HfTaN2 (P-3m1) was studied in rev-vdW-DF2, where its volume per atom equals 11.3 Å^3/atom.

Experimentally, Ba2LaO6Ru (P-1) at ambient pressure has a volume of 15.59 Å³/atom (diffraction). Ba2LaO6Ru (R-3) (at a pressure of 5 GPa) was studied in PBE, where its volume per atom equals 15.4 Å^3/atom.

Al2Ga3InN6 (Cm) (+1% (001) biaxial strain) was studied in r2SCAN, where its volume per atom equals 11.9 Å^3/atom.

When LiN2P (I-42d) is measured, the volume is 9.31 Å³/atom (diffraction). Within PET-MAD-S 1.6 (machine-learned potential), LiN2P (I-42d) is found to have a volume per atom of 9.3 Å^3/atom.

Experiment gives Sn (I41/amd) a volume of 27.06 Å³/atom (298 K, diffraction). simple cubic tin was studied in revTPSS, where its volume per atom equals 27.9 Å^3/atom.

Experiment gives CdI2 (P3m1) a volume of 35.48 Å³/atom (diffraction). Within PBE+D3(BJ), 6H-cadmium iodide (P-3m1) is found to have a volume per atom of 35.5 Å^3/atom.

Within PET-OMat-S (machine-learned potential), As2S2Te (I41md) is found to have a volume per atom of 32.7 Å^3/atom.

Ga5P2AsSb2 (Cm) (-4.5% uniaxial strain along [001]) was studied in SevenNet-0 (machine-learned potential), where its volume per atom equals 24.0 Å^3/atom.